Simulation summary

## triclinic GaVSe₄ (P1)
GGA-PBEsol results
density of states N(E) averaged over approximately E_F ± 0.4 eV: 0.549 states/eV per atom
DOS spin polarization near E_F: 7.12 %
largest on-site spin moment: 0.640 μB
relative energy E_rel (reference: Pnc2 ordering): -2.518 meV atom⁻¹

## Tl2YBiS4 (Imma)
PET-OMAD-S (machine-learned potential) results
bulk modulus: 55 GPa

## tetragonal TiZnIn₂ (P4/mmm)
HSE03 results
V/N: 18.7 A^3/atom

## IrRu (P-3m1)
HSE results
V/N: 13.6 A^3/atom

## trigonal SiP₂O₆F₂ (P3̄)
LDA results
calculated direct gap E_g,dir: 6.779 eV

## Fe2PdMn6 (C2/m), -0.8% biaxial strain in the (001) plane
GGA-PBEsol results
remark: not the ground state; doubtful
V/N: 10.9 A^3/atom

## tetragonal K₂PtBr₆ (P4/mnc), +2.25% (001) biaxial strain, out-of-plane dimension fixed
GGA-PBEsol results
remark: doubtful
electron effective mass m*: 0.65 m_0

## dimorphite (As4S3) (Pnma), +1% biaxial strain in the (001) plane
rev-vdW-DF2 results
V/N: 25.9 A^3/atom
lab value: unstrained As4S3 (Pnma): volume = 26.08 Å³/atom (diffraction)

## monoclinic GeIBr₂ (C2/m)
GLLB-SC results
calculated VBM–CBM gap: 3.66 eV

## monoclinic Rb₂Co₂O₃F₂ (Cm)
r²SCAN results
largest on-site spin moment: 2.800 μB

## PN2Cl5 (P1), at 1.5 GPa
HSE06+D3 results
remark: doubtful
electron effective mass m*: 2.52 m_0

## trigonal W₂Mo₂SeTe₇ (P3m1), uniaxial [11̄00] strain of -1%
r²SCANh results
calculated VBM–CBM gap: 0.98 eV

## Sn4GeTe5 (R-3m)
rMS-RPBEl results
remark: doubtful: it includes the strain energy of another functional's geometry
E_f: -0.22 eV/atom

## MgGeO3 (R32)
r²SCAN results
V/N: 9.6 A^3/atom
lab value: MgGeO3 (C2/c): volume = 10.88 Å³/atom (293 K, diffraction)

## tetragonal Pt₃AgCd₂ (P4/mmm)
GAM results
density of states N(E) averaged over approximately E_F ± 0.2 eV: 0.341 states/eV per atom

## orthorhombic SrIn₂O₄ (Ama2)
r²SCAN results
m_h* (harmonic average over directions): 1.260 m_0

## monoclinic Ti₆C₅N (C2/m)
GGA-PBEsol results
density of states N(E) averaged over approximately E_F ± 0.4 eV: 0.205 states/eV per atom

## orthorhombic Ti₂ZnGa₃ (Cmmm), uniaxial [100] strain of -0.5%
r²SCAN results
V/N: 15.1 A^3/atom

## rhombohedral Bi₃SbS₂Te₄ (R3m), -2.4% isotropic strain within the (0001) plane
r²SCAN+D3(BJ) results
calculated direct gap E_g,dir: 1.029 eV

## MnRhCoGe (F-43m), +2% uniaxial strain along [111], other dimensions held
HSE results
calculated VBM–CBM gap: 0.00 eV

## tetragonal ScCu₂Zn (P4/mmm), P4/mmm configuration, 33% heteroatomic pairs
r²SCAN results
V/N: 14.8 A^3/atom

## monoclinic Co₂NiCu₂Al₅ (Cm)
GGA-PBEsol results
density of states N(E) averaged over approximately E_F ± 0.2 eV: 0.543 states/eV per atom

## cubic Mn₃Sn (Fm3̄m), uniaxial [001] strain of -1.5%
HSE results
remark: not the ground state; doubtful
elastic strain energy: -0.254 meV atom⁻¹
σ_uniaxial (tensile > 0): 0.246 GPa

## monoclinic PbMg₂SeTe₂ (Cm), constrained to the PbCd₂SeTe₂ lattice
r²SCAN results
calculated VBM–CBM gap: 1.83 eV

## rhombohedral Y₂SSe₂ (R3m)
r²SCAN+D3(BJ) results
V/N: 27.3 A^3/atom

## tetragonal TlGaTe₂ (I4/mcm)
PET-MAD-S 1.6 (machine-learned potential) results
bulk modulus: 24 GPa

## wurtzite-stannite MgCu₂SiS₄, +1.5% (100) biaxial strain, out-of-plane dimension fixed
HSE results
calculated direct gap E_g,dir: 2.964 eV
elastic strain energy: 4.067 meV atom⁻¹
average in-plane normal stress (+ tensile, − compressive): 2.376 GPa
lab value: unstrained MgCu2SiS4 (Pmn21): band gap = 3.2 eV (powder, UV/Vis/NIR diffuse reflectance)

## rhombohedral ScHf₂Fe₉ (R3̄m)
GGA-PBEsol results
density of states N(E) averaged over approximately E_F ± 0.4 eV: 1.054 states/eV per atom
DOS spin polarization near E_F: -6.91 %
largest on-site spin moment: 1.794 μB

## rhombohedral Zr₃NO (R3̄)
GGA-PBEsol results
V/N: 14.1 A^3/atom

## Mn2Ge (P63/mmc), +1.5% biaxial strain in the (0001) plane
PBEsol+DMFT results
maximum dynamically screened moment of a d shell in the paramagnetic state: 2.759 μB
largest instantaneous d-shell moment m_inst: 3.108 μB

## orthorhombic Fe₃Pd₂Ni (Imma)
r²SCAN results
V/N: 12.9 A^3/atom

## tetragonal Sc₅Co₄Ga (P4/mmm)
GGA-PBEsol results
a-axis lattice constant: 3.108 angstrom
unit-cell edge length c: 15.81 angstrom
ρ: 5.763 g/cc
mean distance to the closest neighbouring atom: 2.679 angstrom
shortest bond length from Sc to its first coordination sphere: 2.640 angstrom
longest center-to-vertex distance in the Sc coordination polyhedron: 3.108 angstrom